CaBaGe2O6 (space group Fm-3m); DFT-HSE06; calculated band-gap energy 1.81 eV
D022 Al3V, +4.5% shear strain between [100] and [001]; DFT-HSE06; lowest Γ-point phonon frequency excluding acoustic modes (imaginary reported as negative) 223.9 cm-1
CuCo4Y5 (space group P4/mmm), on the lattice of Sc5Co4Cu; rev-vdW-DF2; calculated band-gap energy 0.00 eV
V2O5 (space group P-1), at 6 GPa; DFT-r2SCAN; highest Gamma-point phonon wavenumber of the calculated cell 1006 cm-1
Zn3InGaS6 (space group R3m); DFT-PBEsol; incompressibility 70 GPa
CuRuCaSi2 (space group I-4m2); DFT-HSE06; incompressibility 117 GPa
AuLaSrSTe2 (space group Cmcm), -1.6% biaxial strain in the (001) plane; DFT-r2SCAN; ΔE vs. the undeformed cell 4.382 meV atom⁻¹; mean in-plane normal stress in the tension-positive convention -1.532 GPa
Rh3Ca2As (space group R-3m), +0.5% biaxial strain in the (0001) plane; mBEEF; volume per atom 17.6 A^3/atom
SnGe2C (space group R3m); DFT-r2SCAN; DOS near EF (about ±0.4 eV) 0.054 states/eV per atom
HfGe2TiO8 (space group Cmmm); PET-OMAD-S (machine-learned potential); arithmetic mean of the Voigt and Reuss shear moduli 112.5 GPa; isotropic Young's modulus in the Voigt–Reuss–Hill (VRH) scheme 288.4 GPa; Poisson's ratio (Hill) 0.282; polycrystalline longitudinal elastic wave velocity vl 7.466 km/s; aggregate shear-wave velocity VS 4.114 km/s; ΘD (elastic) 625.4 K
CrMgSr2O6 (space group I4/m); DFT-PBEsol; volume per atom 11.4 A^3/atom
N2H8AtCl (space group F-43m); DFT-r2SCAN; volume per atom 12.2 A^3/atom
InFe2MoN (space group P4/mmm); r2SCAN+SOC; magnetic moment 0.82 μB per atom
Ag2RbFrTe2 (space group C2/m); PET-MAD-S 1.6 (machine-learned potential); volume per atom 37.0 A^3/atom
ε1-Cu3Ge, -0.5% uniaxial strain along [001]; DFT-PBEsol; volume per atom 12.2 A^3/atom
K2CdPbO4 (space group I-42m); DFT-r2SCAN; volume per atom 19.6 A^3/atom
In3Ga5N8 (space group P3m1); OFR2; electron effective mass 0.07 mₑ
LaAg2Au2In (space group Imm2); MACE-MPA-0 (machine-learned potential); volume per atom 21.6 A^3/atom
Ru2MoV3 (space group P4/mmm); SG4; DOS near EF (about ±0.2 eV) 0.948 states/eV per atom
HgCdTe2 (space group Pmn21); r2SCANh; calculated band-gap energy 0.84 eV
ScBa2O3F (space group P4/nmm); vdW-DF3-opt2; calculated band-gap energy 3.44 eV
ZnNiBa2As2 (space group P-6m2); DFT-PBEsol; DOS near EF (about ±0.2 eV) 0.599 states/eV per atom; arithmetic mean of the Voigt and Reuss shear moduli 32.15 GPa; isotropic Young's modulus in the Voigt–Reuss–Hill (VRH) scheme 80.64 GPa; elastic stiffness coefficient c11 108.6 GPa; elastic stiffness coefficient c12 42.83 GPa; elastic stiffness coefficient c13 29.15 GPa
NbCu3 (space group P4/nmm); DFT-r2SCAN (remark: without LO-TO splitting); highest phonon wavenumber at q = 0 (without LO–TO splitting) 250 cm-1
Li3As (space group Fm-3m); DFT-PBEsol; enthalpy of formation -0.70 eV/atom [experimental value: Li3As (P63/mmc): formation enthalpy = -340 kJ/mol]
Al3Ru4Ta (space group P4/mmm); MS0; volume per atom 13.8 A^3/atom
Ti2CaO4 (space group Cmcm); DFT-r2SCAN; volume per atom 10.7 A^3/atom [experimental value: volume = 10.87 Å³/atom (diffraction)]
SnAlPt (space group F-43m); r2SCAN-L; volume per atom 19.8 A^3/atom
Al2PtNb (space group P4/mmm), +1.5% uniaxial strain along [001], other dimensions held; SevenNet-l3i5 (machine-learned potential); ΔE vs. the undeformed cell 1.892 meV atom⁻¹; tension-positive uniaxial stress 2.546 GPa
Sn3TeS2Se3 (space group P3m1); DFT-HSE06; calculated band-gap energy 0.00 eV
Sn2K2Se5S (space group P1); M06-2X; calculated band-gap energy 4.48 eV
Al3B2P3As2 (space group R3m), +1.5% biaxial strain in the (0001) plane; DFT-HSE06; calculated band-gap energy 1.27 eV
Bi2STeSe (space group P2/m); MVS; calculated smallest valence-to-conduction band gap at the same k-point 0.816 eV